Computed values

With PBEsol, we obtain for monoclinic La4AgAuPb4 [Cm, no. 8] a density of states within about 0.2 eV of the Fermi energy of 0.781 states/eV per atom. With rev-vdW-DF2, we obtain for tetragonal SiS2 (silicon disulfide) [I4/mcm, no. 140] a mean atomic volume of 25.8 Å³ per atom. In experiments on SiS2 (I-42d), the volume is 21.34 Å³/atom (diffraction). Calculations on rhombohedral CrTlF6 [R-3, no. 148] (using the MoTlF6 cell parameters) with r2SCAN yield a magnetic moment of 0.38 Bohr magnetons per atom. Calculations on orthorhombic Cs2PdBi2 [Cmcm, no. 63] with HSE06 yield a mean atomic volume of 42.4 Å³ per atom. With HSE06, we obtain for monoclinic CaZrP2O8 [C2/m, no. 12] a mean atomic volume of 13.3 Å³ per atom. With HSE06, we obtain for rhombohedral CdGa4P4Se [R3m, no. 160] (using the CdGa4As4Se cell parameters) a computed E_g (direct) of 1.485 eV. With HLE16, we obtain for orthorhombic CuMoO4 (copper molybdate) [Cmcm, no. 63] (+2.4% [100] uniaxial strain) a magnetic moment of 0.17 Bohr magnetons per atom. With SevenNet-0 (machine-learned potential), we obtain for tetragonal Fe6Cu3PdNi2 [P4/mmm, no. 123] a lowest zone-center optical phonon frequency (negative if imaginary) of 44.67 cm-1. Calculations on orthorhombic HfCoGe [Pnma, no. 62] with r2SCAN yield a mean atomic volume of 14.9 Å³ per atom. Calculations on PbScAuSe3 [P21/m] with PET-OMAD-S (machine-learned potential) (remark: doubtful: it relaxed to a cell whose proportions differ from the given one's by over 8%; without LO-TO splitting) yield a highest phonon wavenumber at q = 0 (without LO–TO splitting) of 245 cm-1. Calculations on tetragonal Y2Cu2In [P4/mbm, no. 127] with PET-MAD-S 1.6 (machine-learned potential) yield a mean atomic volume of 21.3 Å³ per atom. With BEEF-vdW, we obtain for Sr2BaBN3 [P4/mmm] a computed bandgap energy of 0.26 eV. With HSE06, we obtain for tetragonal Sm4SbSe3 [I4/mmm, no. 139] (-2% (001) biaxial strain) (remark: doubtful: the cells may be in different spin or electronic states, so their differences needn't come from the stated change) a magnetic moment of 2.88 Bohr magnetons per atom. Calculations on tetragonal Al4C2SSe [I-4, no. 82] with SOGGA yield an E_f of -0.41 eV atom⁻¹. With HSE06, we obtain for Ba2BiTaO6 [C2/m] (+1.5% biaxial strain in the (010) plane) (remark: doubtful) a harmonic mean of the directional hole effective masses of 0.404 m_0. With rev-vdW-DF2, we obtain for NbSn2S6 [C2/m] (+3% uniaxial strain along [001], other dimensions held) a computed bandgap energy of 0.00 eV.